Benchmark for Tb3GaO6 (Cmc21)

Volume
- calculated, HSE06 hybrid DFT: 13.44 Å³/atom
- calculated, r2SCAN meta-GGA: 13.43 Å³/atom
- calculated, r2SCANh: 13.36 Å³/atom
- experiment: 13.64 Å³/atom (diffraction)